Simulation summary

compound, space group, case, functional, remark, result, measured
Hf3ZrO8, Pmm2, -, revPBE, -, electron effective mass 0.88 m0, -
ordered Ga0.5Al0.5N, P3m1, -, PBEsol, without LO-TO splitting, highest-frequency Γ mode without LO–TO splitting 700 cm-1, -
AlB2N3, P6_3/mmc, at 3 GPa, PBE+D3(BJ), -, calculated Eg 2.0 eV, -
CoCu, P-6m2, -, MEAM (force field), -, mean atomic volume 11 Å³/atom, -
Mn3ReZn4, P4/mmm, -, PBE, doubtful: it includes the strain energy of another functional's geometry, formation energy from the elements 0.1 eV per atom, -
TaW, Cmmm, -1.5% uniaxial strain along [001], MACE-MPA-0 (machine-learned potential), -, mean atomic volume 17 Å³/atom, -
fluorite-type O2Sn, Fm-3m, constrained to the ZrO2 lattice, PBE, doubtful: the gap is so narrow that the bands may be crossed or inverted, calculated Eg 0.1 eV, O2Sn (P42/mnm): band gap 3.7 eV (n-type)
O4SiZr, P2_1/c, -, PBEsol, -, ρ_calc 5.051 g/cc; mean NN distance 1.825 Å; cell parameter a 5.310 Å; lattice parameter b 4.573 Å; length of lattice vector c 5.274 Å; interaxial angle β in the conventional cell 109.8 degrees, "O4SiZr (α, I41/amd): density 4.7 g/cm³"
monoclinic BLiO2, -, -, PW91, -, mean atomic volume 10 Å³/atom, volume 9.26 Å³/atom (diffraction)
GaIn2O6Sc, R3, sheared by +5.4% between the [11-20] and [0001] axes, PBEsol, doubtful, mh* (harmonic average over directions) 2.034 m0, -
ordered Mg0.25Zn0.75O, Cm, biaxially strained by -1.2% in the (100) plane, PBEsol, -, maximum distance from Zn to its first-shell neighbors 1.980 Å; out-of-plane strain ε⊥ for the (100) orientation 1.238 %, -
α-O3W, P4/nmm, +2.25% axial strain in the [001] direction, PW91, -, "strain energy 1.937 meV per atom; σ (uniaxial, tension positive) 1.948 GPa", -